Simulation summary

Ga4AsSb3 [Cm, No. 8], neutral Ga vacancy (VGa) (site 4 of 6), 32-atom simulation cell, with respect to the elemental phases
functional: WC
remark: doubtful: it includes the strain energy of another functional's geometry
defect formation energy: 2.0 eV

δ-SnAu, Cr atom occupying an Au lattice site (CrAu), 1/16 substitution
functional: optB88-vdW
spin polarisation near the Fermi level: -3.69 %
largest spin moment on one atom: 3.745 μB

rock-salt AgCl [Fm-3m, No. 225], (001) surface plane, 13.6 Å thin film
functional: PBE0@PBE
electron affinity: 3.8 eV
expt.: AgCl (Fm-3m): electron affinity 3 eV

Pd2CuIn [P3m1], Li substituting for Pd (next to 3 In and 9 Pd), 25% Li
functional: LDA
density of states within about 0.4 eV of the Fermi level: 0.467 states/eV per atom

4H-Ag, (10-11) surface plane, 9.0 Å thin film
functional: r2SCAN
mean distance to the nearest neighbour: 2.852 Å
distance between the film's outermost nuclei: 7.483 Å
shortest distance between two atoms: 2.836 Å

PtNi2Cu5 [I4/mmm]
functional: PBEsol
bulk modulus: 199 GPa

Mn2MgCl6 [C2/m, No. 12], neutral Cl vacancy (VCl) (next to 1 Mg and 2 Mn), 36-atom simulation cell, with respect to the elemental phases
functional: rVV10
remark: not the ground state
defect formation energy: 3.8 eV

NaKS [P4/nmm, No. 129], neutral K vacancy (VK), 24-site supercell
functional: PBEsol
net spin moment of the cell: 1 μB
largest spin moment on one atom: 0.121 μB

Zn2Au4YMg [R-3m, No. 166]
functional: BEEF-vdW
density of states within about 0.2 eV of the Fermi level: 0.384 states/eV per atom

Hf3Fe2Si4 [C2/m, No. 12], neutral Fe antisite on the Si site (FeSi) (next to 1 Fe and 2 Si), 36-site supercell
functional: HSE06
remark: doubtful: the cells may be in different spin or electronic states, so their differences needn't come from the stated change
density of states within about 0.4 eV of the Fermi level: 0.333 states/eV per atom
net spin moment of the cell: 15.58 μB

CaSrBa2S4 [P2/m, No. 10], P atom occupying a S lattice site (PS) (next to 3 Ba, 1 Ca and 2 Sr), 1/16 substitution
functional: HSE06
remark: doubtful
computed widest gap near the Fermi level: 1.221 eV

Sr3TaNbO8 [R3m]
functional: r2SCAN
remark: doubtful
hole mass (harmonic mean over directions): 2.253 m_e

Gd2O2Te [I4/mmm]
functional: MACE-MPA-0 (machine-learned potential)
volume: 20 Å³/atom
expt.: volume 19.67 Å³/atom (diffraction)

In7P3As3Sb [Imm2], neutral Sb-on-P antisite (site 2 of 3), 28-atom cell, from the pure elements
functional: r²SCAN+D3(BJ)
defect formation energy: 0.5 eV

Cu2AgAu2Pd2 [C2/m, No. 12], (001) surface plane, 5.9 Å thin film
functional: BEEF-vdW
work function: 4.8 eV

Zn2MgP2, (11-20)-oriented film, with a thickness of about 8 Å, orientation given in the ordered crystal's own axes
functional: r2SCAN
computed smallest direct gap: 1.385 eV

VNb4Ta2N7 [P-6m2, No. 187], Hf atom occupying a Ta lattice site (Hf_{Ta}), 16.7% Hf doping
functional: r2SCAN
lattice constant a: 2.930 Å
lattice constant c: 19.92 Å
mean distance from the doped site to its 6 nearest neighbours: 2.251 Å
change in volume per atom: 0.420 %

Ag2Au2Sr [I4/mmm, No. 139], Pd atom occupying an Ag lattice site (PdAg), 1/10 substitution
functional: HSE06
substitution energy: -0.5 eV

Bi3Se4 [R-3m], P substituting for Se (6-fold site), 1 in 16
functional: r²SCAN+SOC
density of states within about 0.4 eV of the Fermi level: 0.294 states/eV per atom

TaMnFeSn [F-43m], (110) surface, 6.4 Å film
functional: PBEsol
net moment: 0.5 μB/atom

GaFe6Ge [Fm-3m, No. 225]
functional: PBEsol
net moment: 1.7 μB/atom

hexagonal SnPt, Cu atom occupying a Sn lattice site (CuSn), 1/16 substitution
functional: PBEsol
substitution energy: 1.6 eV

Zn3Zr3N [Fd-3m, No. 227], O atom occupying a N lattice site (ON), 1/4 substitution
functional: PBEsol
remark: doubtful: the average over energy may be far from the value at the Fermi level itself, and can even change the other way
density of states within about 0.4 eV of the Fermi level: 0.664 states/eV per atom

CuMgAs [P3m1, No. 156]
functional: HSE06
density of states within about 0.2 eV of the Fermi level: 0.056 states/eV per atom